Q: What does optB88-vdW give for hexagonal GaCr2C in P63/mmc?
A: The bulk elastic modulus is 166 GPa.
Measurements on GaCr2C (P63/mmc) find a bulk modulus of 188 GPa (powder, synchrotron XRD in a diamond anvil cell to 50 GPa).

Task: estimate the vdW-DF3-opt2 result for CsCl-type LuPd in Pm-3m.
Answer: net magnetic moment μ 0.00 μB/atom

Task: estimate the BLYP result for Heusler AlHfNi2.
Answer: unit-cell edge length a 6.166 Å
In experiments on it, a = 6.08 Å.

Task: estimate the r2SCAN+rVV10 result for monoclinic SnBaS2 in P21/c.
Answer: cohesive energy 4.49 eV/atom

Task: estimate the PBE result for monoclinic Ba6SbB3S12 in P21/c.
Answer: unit-cell edge length a 13.053 Å, unit-cell edge length b 21.254 Å, c-axis lattice parameter 8.561 Å and angle between the a and c axes 102.22 deg

Q: What does r2SCAN+rVV10 give for orthorhombic VCsO3 in Pbcm?
A: The ΔHf is -2.59 eV/atom.

Task: estimate the r2SCAN0 result for Co2Al5 in P63/mmc.
Answer: ΔHf -0.25 eV/atom
Experiment gives Co2Al5 (P63/mmc) a formation enthalpy of -294 kJ/mol (ε).

Q: What does BLYP give for Pb4FeSb6S14 in P21/c (remark: it relaxed far from the starting structure)?
A: The atomic volume is 28.9 Å3/atom.
In experiments on it, the volume is 23.81 Å³/atom (diffraction).

Task: estimate the optB88-vdW result for rhombohedral InNaO2 in R-3m.
Answer: calculated bandgap energy 2.02 eV
Experimentally, it has an optical gap of 3.85 eV (from a Tauc plot, at an unstated temperature, by diffuse reflectance, on a powder).

Task: estimate the PBEsol result for orthorhombic CaSi2B2O8 in Pnma.
Answer: high-frequency dielectric constant 2.87

Task: estimate the r2SCAN result for beta-KBH4.
Answer: unit-cell edge length a 4.676 Å and c-axis lattice parameter 6.555 Å
Experimentally, it has a = 4.684, c = 6.571 Å (low-temperature tetragonal, below 197 K).

Task: estimate the r2SCAN+D4 result for B3 AlP (remark: without LO-TO splitting).
Answer: ω_max(Γ) 444 1/cm
Measurements on AlP (F-43m) find a zone-centre TO phonon of 54.5 meV (zincblende).

Task: estimate the HISS result for ZrSiO4 in I41/amd (on the r2SCAN structure).
Answer: calculated bandgap energy 7.43 eV
When it is measured, the band gap is 6.5 eV (body-centred tetragonal, approximate).

Task: estimate the rVV10 result for monoclinic KB3O5 in P21/c.
Answer: ΔHf -2.52 eV/atom
Experimentally, K2B6O10 (phase not stated) has a formation enthalpy of -1107.4 kcal/mol, or -2.6679 eV/atom (polycrystal, 298 K, solution calorimetry).

Task: estimate the r2SCANh result for A15 GaMo3.
Answer: atomic volume 14.9 Å3/atom
Experimentally, it has a volume of 15.05 Å³/atom (45 K, diffraction).

Task: estimate the PBE result for orthorhombic SbF3 in Ama2.
Answer: unit-cell edge length a 7.114 Å, unit-cell edge length b 7.874 Å and c-axis lattice parameter 5.252 Å
Measurements on it find a = 7.26, b = 7.46, c = 4.95 Å (single crystal, single-crystal diffraction, on the paper's own axes).

Task: estimate the vdW-DF-cx result for L21 InZrPd2.
Answer: unit-cell edge length a 6.543 Å
In experiments on it, a = 6.553 Å (polycrystal, powder X-ray diffraction).

Task: estimate the RPBE result for cubic EuB6 in Pm-3m.
Answer: net magnetic moment μ 0.98 μB/atom
Experiment gives it a net moment of 1 μB/atom.

Q: What does HSE06 give for tetragonal CuBaTeF in P4/nmm?
A: The calculated minimum direct band gap is 2.01 eV.
Experimentally, CuBaTeF (P4/nmm) has a band gap of 2.3 eV (P4/nmm, 298 K, bulk).

Q: What does r2SCAN give for orthorhombic Co2Si in Pnma?
A: The atomic volume is 10.4 Å3/atom.
As measured, Co2Si (Pnma) has a volume of 10.89 Å³/atom (diffraction).

Task: estimate the optB86b-vdW result for half-Heusler BiPtLu.
Answer: atomic volume 24.2 Å3/atom

Q: What does vdW-DF3-opt2 give for orthorhombic MgNaF3 in Pnma?
A: The ΔHf is -3.40 eV/atom.
Experimentally, it has a formation enthalpy of -1702 kJ/mol, or -3.527 eV/atom (powder, 298 K, precipitation calorimetry).

Task: estimate the r2SCAN result for hexagonal Sn5Ba in P6/mmm.
Answer: ΔHf -0.28 eV/atom

Task: estimate the r2SCAN+rVV10 result for 1T-ZrS2.
Answer: calculated minimum direct band gap 1.80 eV

Task: estimate the r2SCAN+D3 result for TlSe-type InTlSe2.
Answer: bulk elastic modulus 31 GPa

Task: estimate the rVV10 result for cubic RhAs3 in Im-3.
Answer: atomic volume 20.4 Å3/atom
Experiment gives RhAs3 (Im-3) a volume of 18.86 Å³/atom (diffraction).

Task: estimate the r2SCAN+rVV10 result for triclinic Al3SrLiN4 in P-1.
Answer: atomic volume 11.4 Å3/atom

Q: What does r2SCAN give for tetragonal Al14Ca12O33 in I-4?
A: The highest zone-centre mode frequency (LO/TO splitting included) is 935 1/cm.

Task: estimate the G₀W₀@HSE06 result for NaH3Se2O6 in P21/c (on the r2SCAN structure).
Answer: calculated bandgap energy 7.78 eV
Experiment gives it an optical gap of 4.95 eV (α, single crystal, 293 K, optical absorption edge).

Task: estimate the HSEsol result for orthorhombic YbCl2 in Pbca.
Answer: calculated minimum direct band gap 3.39 eV

Q: What does vdW-DF2 give for cubic perovskite MnKF3 in Pm-3m?
A: The spin moment at the Mn site is 4.15 Bohr magnetons.
In experiments on it, the ordered moment is 5 μB (perovskite, for Mn).

Task: estimate the r2SCANh result for orthorhombic Hg3Cs2S4 in Ibam.
Answer: calculated bandgap energy 2.88 eV
In experiments on Hg3Cs2S4 (Ibam), the band gap is 2.81 eV (direct).